Simulation summary

Task: estimate the PBE0@PBE result for WMoO6 (No. 6) (+1.5% biaxial strain in the (001) plane).
Answer: calculated smallest direct gap 4.885 eV

Task: estimate the LDA result for SiGe (Cm) (-2.4% uniaxial strain along [010]).
Answer: calculated smallest direct gap 0.454 eV

Q: What does GW (G₀W₀@PBE) give for Mg2ZnO3 (No. 139) (+1.6% biaxial strain in the (001) plane)?
A: The calculated smallest direct gap is 5.178 eV.

Q: What does GLLB-SC give for Ba2S3 (No. 109) (+4.5% uniaxial strain along [001], other dimensions held)?
A: The calculated smallest direct gap is 3.221 eV.

Q: What does PBE0 give for HfZr3O8 (I-42m)?
A: The calculated smallest direct gap is 6.599 eV.

Task: estimate the r2SCAN+rVV10 result for PbCdSe2 (Cm).
Answer: calculated smallest direct gap 1.382 eV

Q: What does HSE06@PBE give for LaLuTa2O8 (No. 5) (+2% biaxial strain in the (001) plane)?
A: The calculated smallest direct gap is 6.022 eV.

Q: What does r²SCAN give for YBi2O4Cl (P4/mmm)?
A: The calculated smallest direct gap is 2.033 eV.

Task: estimate the HSE06@PBE result for sphalerite (ZnS).
Answer: calculated smallest direct gap 3.341 eV
Measurements on it find a band gap of 3.7 eV (zincblende, 300 K).

Q: What does HSE06@PBE give for PbMgS2 (No. 156)?
A: The calculated smallest direct gap is 2.327 eV.

Task: estimate the GW (G₀W₀@PBEsol) result for wurtzite ZnO (P63mc).
Answer: calculated smallest direct gap 2.030 eV
In the lab, ZnO (P63mc) shows a band gap of 3.44 eV.

Task: estimate the HSE06@PBE result for SnGeSi2O8 (No. 6).
Answer: calculated smallest direct gap 4.234 eV

Task: estimate the HSE06@PBE result for Ge3Si3N8 (No. 146).
Answer: calculated smallest direct gap 4.533 eV

Q: What does r2SCAN+D3(BJ) give for a 2D sheet of CaCl2 (+1.5% uniaxial strain in its plane, at right angles to a shortest lattice vector)?
A: The calculated smallest direct gap is 6.677 eV.

Task: estimate the PW91 result for CsCNS (No. 62) (+2.4% shear strain between [010] and [001]).
Answer: calculated smallest direct gap 4.228 eV

Task: estimate the LDA result for Au2WS4 (No. 111) (-3% uniaxial strain along [110]).
Answer: calculated smallest direct gap 0.861 eV

Q: What does vdW-DF give for Sn2S3Se (Imm2) (+1.2% uniaxial strain along [100])?
A: The calculated smallest direct gap is 0.897 eV.

Q: What does PBE0 give for SrTiO3 (P63/mmc) (+1.2% biaxial strain in the (0001) plane)?
A: The calculated smallest direct gap is 4.033 eV.
When unstrained SrTiO3 (cubic perovskite) is measured, the smallest direct gap is 3.75 eV (Γ-Γ).

Q: What does LDA give for Ga5AlAs6 (R3)?
A: The calculated smallest direct gap is 0.225 eV.

Task: estimate the HSE06@PBE result for Zn2SSe (P3m1).
Answer: calculated smallest direct gap 2.407 eV

Q: What does HSE06 give for a 2D sheet of Sn2SiGeSe8 (+1.2% biaxial strain in its plane)?
A: The calculated smallest direct gap is 0.930 eV.

Task: estimate the PBEsol result for orthorhombic BaTiO3 (+2.4% biaxial strain in the (001) plane, other dimensions held).
Answer: calculated smallest direct gap 2.641 eV
In experiments on unstrained BaTiO3 (tetragonal, P4mm), the smallest direct gap is 3.05 eV (single crystal, 298 K, from k^2 extrapolation, optical absorption edge).

Q: What does HSE06@PBE give for ZrSiO4 (I41/amd) (+0.75% biaxial strain in the (001) plane)?
A: The calculated smallest direct gap is 7.115 eV.

Q: What does HSE06@PBE give for gamma-LiBO2 (-0.5% uniaxial strain along [001])?
A: The calculated smallest direct gap is 9.285 eV.
When unstrained LiBO2 (P21/c) is measured, the optical gap is 7.56 eV (vacuum-UV transmission cutoff).

Task: estimate the PBE0@PBE result for CaAl2SnO6 (R32) (at 5 GPa).
Answer: calculated smallest direct gap 3.538 eV

Q: What does PBEsol give for Mg3ZnO4 (No. 12) (+1.5% biaxial strain in the (001) plane)?
A: The calculated smallest direct gap is 3.195 eV.

Task: estimate the HSE06@PBE result for LuPO4 (No. 180).
Answer: calculated smallest direct gap 7.194 eV
In the lab, LuPO4 (I41/amd) shows a band gap of 8.27 eV (approximate value).

Task: estimate the HSE06 result for Ba2SrZr3O9 (No. 123).
Answer: calculated smallest direct gap 5.016 eV

Task: estimate the PBE0@PBE result for Ag6STeI2 (No. 5).
Answer: calculated smallest direct gap 2.046 eV

Q: What does r²SCAN give for Ca2NH (No. 164) (+1.5% shear strain between [11-20] and [1-100])?
A: The calculated smallest direct gap is 2.001 eV.

Q: What does HSEsol give for a 2D sheet of Sb2Ge2S5?
A: The calculated smallest direct gap is 1.012 eV.

Q: What does LDA+SOC give for Cs2TiF6 (No. 164) (-0.75% biaxial strain in the (0001) plane)?
A: The calculated smallest direct gap is 4.994 eV.